With PET-OMAD-S (machine-learned potential), we obtain for rorisite (CaFCl) (space group P4/nmm) a mean atomic volume of 17 Å³ per atom. Measurements on CaFCl (P4/nmm) find a volume of 17.23 Å³/atom (diffraction). Calculations on MgO (magnesium monoxide) (+1% biaxial strain in the (111) plane) with SCAN yield a calculated minimum direct band gap of 5.405 eV. When unstrained MgO (Fm-3m) is measured, the band gap is 7.7 eV (direct, optical). Calculations on InAuPdCu (space group P3m1) with SevenNet-0 (machine-learned potential) (remark: without LO-TO splitting) yield a highest Γ-point phonon frequency of 187 1/cm. Calculations on AlAs (aluminium arsenide) (-1.6% uniaxial strain along [001]) with GFN1-xTB (tight binding) yield a lowest q = 0 optical phonon frequency ν_opt (minus sign if imaginary) of 338.4 1/cm.